Simulation summary

DFT (PBE) gives a (10-10) slab of SnSi₅C₆ in P31m, no. 157 (d_slab = 9.5 Å) an electron affinity of 4.09 eV. DFT (LDA) predicts that a 2D form of monoclinic indium monoselenide (3-layer-thick film) has an electron affinity of 4.43 eV. In experiments on InSe (layered, R3m), the electron affinity is 4.45 eV (few layers). DFT (PBEsol) gives the (010) surface of SnSiO4 in Cmmm (12.9 Å film) an electron affinity of 5.82 eV. DFT (r2SCAN) gives a (100) slab of Cu₂CdTiS₄ in I-42m, no. 121 (d_slab = 5.4 Å) an electron affinity of 4.62 eV. DFT (PBEsol) gives a (100) slab of scandium aluminate in C2/m, no. 12 (d_slab = 18.5 Å) an electron affinity of 2.27 eV. HSE06@PBE predicts that a (11-20) slab of HCdOCl in P6₃mc, no. 186 (d_slab = 3.7 Å) has an electron affinity of 3.70 eV. DFT (r2SCAN) predicts that a (100) slab of In₂AlAs₃ in I-4m2, no. 119 (d_slab = 10.5 Å) has an electron affinity of 4.11 eV. DFT (PBE) predicts that a (101) film of LiMgN (about 12 Å thick, with K for the outermost Li) has an electron affinity of 1.36 eV. DFT (LDA) gives a 2D form of CdSnCl₄ in C2/m, no. 12 (2-layer-thick film) an electron affinity of 4.24 eV. revPBE gives a (100) slab of BeZnSnGeP₄ in I-4, no. 82 (d_slab = 13.5 Å) an electron affinity of 4.60 eV. DFT (PBEsol) gives the (11-20) surface of InGaAsSb in P3m1 (8.6 Å film) an electron affinity of 3.86 eV. PBE+D3(BJ) predicts that a 2D form of WMoS₂Se₂ in Cm, no. 8 (2-layer-thick film) (remark: doubtful) has an electron affinity of 3.99 eV. HSE06@PBE predicts that a 2D form of CdI2-type hafnium diselenide (1L) has an electron affinity of 4.62 eV. HSE06@PBE predicts that a (100) slab of o-hafnium dioxide in Pca2₁, no. 29 (d_slab = 5.2 Å) has an electron affinity of 2.81 eV. Measurements on HfO2 (phase not stated) find an electron affinity of 2.5 eV. DFT (LDA) gives a (010) slab of PtPdSe₂S₂ in P2₁/c, no. 14 (d_slab = 5.6 Å) an electron affinity of 5.13 eV. LAK predicts that a 2D form of BiSbSeTe₂ in R3m, no. 160 (1L) (remark: doubtful) has an electron affinity of 4.07 eV. DFT (PBEsol) gives a (11-20) slab of MgCdSTe in R3m, no. 160 (d_slab = 4.3 Å) an electron affinity of 3.49 eV. PBE+D4 gives a (100) slab of θ-aluminium oxide in C2/m, no. 12 (d_slab = 11.5 Å) an electron affinity of 2.49 eV. When Al2O3 (amorphous) is measured, the electron affinity is 3 eV. DFT (r2SCAN) gives a (100) slab of alpha-PbO2-type stannic oxide in Pbcn, no. 60 (d_slab = 4.7 Å) an electron affinity of 6.39 eV. As measured, SnO2 (P42/mnm) has an electron affinity of 4.45 eV. DFT (PBE) gives the (100) surface of MgCd2Zn3O6 in C2 (15.2 Å film) an electron affinity of 4.86 eV. r2SCAN+D3(BJ) predicts that a 2D form of Janus SnSSe (3-layer-thick film) (remark: doubtful) has an electron affinity of 5.03 eV. DFT (PBEsol) predicts that a (11-20) slab of In₅PAsSb₃ in R3m, no. 160 (d_slab = 8.9 Å) has an electron affinity of 3.96 eV. DFT (LDA) gives a 2D form of In₄TeSeS₂ in Pm, no. 6 (2-layer-thick film) (remark: doubtful) an electron affinity of 4.49 eV. DFT (PBEsol) predicts that a (110) slab of Ge₂N₂O in Cmc2₁, no. 36 (d_slab = 19.7 Å) has an electron affinity of 4.44 eV. DFT (PBEsol) predicts that a (0001) slab of beta-silicon nitride (d_slab = 5.8 Å) has an electron affinity of 3.90 eV. In experiments on Si3N4 (amorphous), the electron affinity is 2.1 eV. r2SCAN+D3(BJ) gives a sheet of W2MoS3Se3 in Cm (1 layer) (remark: doubtful) an electron affinity of 3.78 eV. r2SCAN+rVV10 predicts that the (11-20) surface of SnGeSSe in R3m (8.0 Å film) has an electron affinity of 3.88 eV. DFT (PBE) predicts that a (111) slab of antifluorite magnesium germanide (d_slab = 7.4 Å) has an electron affinity of 2.71 eV. HSE06@PBE gives a 2D form of WMoS₄ in Cm, no. 8 (2-layer-thick film) (remark: doubtful) an electron affinity of 3.81 eV. DFT (LDA) gives a neutral Al-on-Cl antisite in a sheet of AlCl3 (32-atom cell) (remark: doubtful) an electron affinity of 3.58 eV. DFT (r2SCAN) gives a (11-20) slab of lithium borocarbide in P6₃/mmc, no. 194 (d_slab = 6.9 Å) an electron affinity of 3.29 eV. DFT (PBEsol) gives the (11-20) surface of PbSbAsO6 in P312 (7.7 Å film) an electron affinity of 4.73 eV.